Within AM05, K2Sb2STe2Se in P1 is found to have a harmonic mean of the directional hole effective masses of 0.651 mₑ.
the aluminum gallium selenide AlGaSe5 in I-4 was studied in SevenNet-0 (machine-learned potential), where its bulk modulus K equals 18 GPa.
Ag2GaBO4 in I-4 (+1.5% biaxial strain in the (001) plane, other dimensions held) was studied in PBEsol (remark: without LO-TO splitting), where its highest optical phonon frequency at Γ equals 832 cm⁻¹.
Within PBEsol, CsNa2BiBr6 in R3 (+2.4% biaxial strain in the (0001) plane, other dimensions held) is found to have an E(ε) − E(0) of 3.567 meV atom⁻¹ and an average in-plane stress (tensile positive) of 0.645 GPa.
the beryllium cadmium zinc selenide Be3Cd2Zn2Se7 in R3m was studied in PBEsol, where its calculated minimum vertical band gap equals 1.174 eV.
Within PBEsol on HSE06 bands + spin-orbit coupling, BeZnSeTe in Pmm2 (+0.5% uniaxial strain along [001]) is found to have a direction-averaged μ_e at 300 K of 357.3 cm2/V·s, a longitudinal electron mobility (parallel to stress, 300 K) of 343.6 cm2/V·s, a mean electron mobility transverse to the applied stress at 300 K of 364.1 cm2/V·s, a μ_h (300 K, directional average) of 195.7 cm2/V·s, a μ_h along the stress axis at 300 K of 145.5 cm2/V·s and an average hole mobility perpendicular to the stress at 300 K of 220.9 cm2/V·s.
Within r²SCAN+D3(BJ)-ATM, N in C222_1 (at 1 GPa) is found to have a calculated minimum vertical band gap of 7.893 eV. Experiment gives N2 (Pa-3) an optical gap of 8.5 eV (film, 6 K, VUV absorption).
the niobium boride NbB4 in P6_3/mmc was studied in r²SCAN (remark: without LO-TO splitting), where its highest optical phonon frequency at Γ equals 931 cm⁻¹.
Within BEEF-vdW, SrNiAuGa in R3m is found to have a cell volume per atom of 22.5 Å³ per atom.
Within BEEF-vdW, rhombohedral Bi in R-3m (+3% uniaxial strain along [1-100], other dimensions held) is found to have a density of states within about 0.2 eV of the Fermi energy of 0.123 states/eV per atom, an E(ε) − E(0) of 5.712 meV atom⁻¹ and a longitudinal stress in uniaxial tension (+) or compression (−) of 1.588 GPa.
the vanadium sulfide VS2 in R-3m was studied in r²SCAN+D3(BJ), where its density of states within about 0.2 eV of the Fermi energy equals 0.326 states/eV per atom, its Fermi velocity averaged over the Fermi surface equals 1.765 10⁵ m/s, its spin polarisation of the electronic states near the Fermi level equals 50.86 % and its maximum site-projected spin moment equals 1.063 μB.
Within LDA, Al2GaN2P in P3m1 is found to have a cell volume per atom of 13.0 Å³ per atom.
the silver tin gallium fluoride AgSnGaF6 in P312 (-3% biaxial strain in the (11-20) plane) was studied in r²SCAN, where its lowest zone-center optical phonon frequency (negative if imaginary) equals -53.04 cm⁻¹, its mean electronic dielectric constant ε_∞ equals 2.908 and its directionally averaged long-wavelength refractive index equals 1.705.
CaCu4In intermetallic in F-43m was studied in PBEsol+D3(BJ), where its cell volume per atom equals 14.5 Å³ per atom.
HfS2Se4Zr2 in P3m1 was studied in rVV10 (remark: without LO-TO splitting), where its highest optical phonon frequency at Γ equals 304 cm⁻¹.
Within HSE06+BSE, LiYCl4 in C2/m (+1% uniaxial strain along [010]) is found to have an E_b (lowest direct exciton) of 1.235 eV and a refractive index at 589 nm including excitonic effects of 1.880.
ordered In0.5Ga0.5P0.25As0.75 in P3m1 (+3.6% uniaxial strain along [0001], other dimensions held) was studied in CAM-B3LYP, where its calculated minimum vertical band gap equals 2.382 eV, its E(ε) − E(0) equals 15.27 meV atom⁻¹ and its longitudinal stress in uniaxial tension (+) or compression (−) equals 5.425 GPa.
Within r²SCAN, Zr2Ti2Ru in R-3m (remark: without LO-TO splitting) is found to have a highest optical phonon frequency at Γ of 245 cm⁻¹.
WTa2S2Se4 in Cm was studied in rVV10, where its bulk modulus K equals 51 GPa.
Within r²SCAN, TaCu2 intermetallic in I4/mmm (remark: without LO-TO splitting) is found to have a highest optical phonon frequency at Γ of 227 cm⁻¹.
Within r²SCAN, AsCaCdH in P6_3mc (+0.5% uniaxial strain along [11-20]) is found to have a lowest zone-center optical phonon frequency (negative if imaginary) of 59.89 cm⁻¹, a mean electronic dielectric constant ε_∞ of 8.167 and a directionally averaged long-wavelength refractive index of 2.858.
Sc3RuAg2 intermetallic in P4/mmm was studied in PBEsol, where its lowest zone-center optical phonon frequency (negative if imaginary) equals 77.70 cm⁻¹, its phonon-limited basal-plane resistivity at 300 K equals 17.16 μΩ-cm, its ρ_c (phonon-limited, 300 K) equals 12.03 μΩ-cm, its λ_e-ph equals 0.280 and its mean free path of electrons at 300 K equals 7.933 nm.
Ba3MgZn2Cu6 intermetallic in C2/m was studied in r²SCAN+SOC (remark: doubtful), where its density of states within about 0.4 eV of the Fermi energy equals 0.496 states/eV per atom.
SrAg2Au intermetallic in R3m was studied in MACE-MPA-0 (machine-learned potential), where its ΔE_f equals -0.36 eV atom⁻¹.